Calculated properties

Formula & Space group & System & Method & Remark & Result & experiment \\
\hline
Mn$_{2}$Na$_{2}$Si$_{2}$O$_{7}$ & Ama2, No. 40 & - & PBE+U & - & E$_{f}$ -2.64 eV/atom & - \\
GaInCu$_{2}$O$_{4}$ & P-3m1, No. 164 & - & PBE+U & - & mean atomic volume 12.9 A^3/atom & - \\
ZrCo$_{2}$Si$_{2}$ & I4/mmm, No. 139 & +2% biaxial strain in the (001) plane & SevenNet-l3i5 (machine-learned potential) & - & energy difference ΔE with respect to the unstrained lattice 7.877 meV atom⁻¹; mean in-plane stress σ$_{∥}$ (positive = tensile) 4.584 GPa & - \\
Mg$_{3}$HgAg$_{2}$Y$_{3}$ & Amm2, No. 38 & - & WC & - & theoretical band-gap energy 0.00 eV & - \\
Zr$_{5}$NbN$_{6}$ & C2/m, No. 12 & - & LDA & - & E$_{f}$ -2.31 eV/atom & - \\
hexagonal GaP & - & +4.5% biaxial strain in the (11-20) plane, other dimensions held & GW (G0W0@PBE) & - & theoretical lowest direct bandgap 1.616 eV & GaP (P63mc): band gap 2.19 eV (nanostructure, film, 10 K, photoluminescence excitation) \\
Zr & Fm-3m & - & revTPSS & - & mean atomic volume 22.6 A^3/atom & Zr (Im-3m): volume 23.72 Å³/atom (diffraction) \\
CsPbBr2I & P4/mmm & - & PBE & - & theoretical band-gap energy 1.34 eV & - \\
AlAgAu$_{4}$La$_{2}$ & R-3m, No. 166 & on the lattice of La2Au4AgPb & PBE & - & theoretical band-gap energy 0.00 eV & - \\
CdCs$_{2}$Se$_{2}$O$_{6}$ & R-3m, No. 166 & - & HSE06@PBE & - & theoretical band-gap energy 5.33 eV & - \\
ZnAgLuP$_{2}$ & P3m1, No. 156 & - & GW (G0W0@PBE) & doubtful & theoretical band-gap energy 0.74 eV & - \\
SbTaAs2I2 & P-6m2 & - & r2SCAN+rVV10 & - & mean density of states in a window of roughly ±0.2 eV centred on E$_{F}$ 0.734 states/eV per atom & - \\
AlInCu$_{2}$Fe$_{2}$ & P-6m2, No. 187 & at 5 GPa & PBE & - & total density of states (TDOS) at E$_{F}$ 1.001 states/eV per atom; spin polarisation in the vicinity of the Fermi level -64.99 %; maximum site-projected spin moment 2.296 μB & - \\
Ga$_{2}$InScO$_{6}$ & Cm, No. 8 & - & PBE & - & mean atomic volume 12.5 A^3/atom & - \\
InAlP2 & P3m1 & +1% biaxial strain in the (11-20) plane & PBEsol & - & ε$_{s}$ 12.0 & - \\
rock-salt ZrN & Fm-3m & - & revTPSS & - & mean density of states in a window of roughly ±0.2 eV centred on E$_{F}$ 0.328 states/eV per atom; ⟨v$_{F}$⟩ 10.33 10⁵ m/s & - \\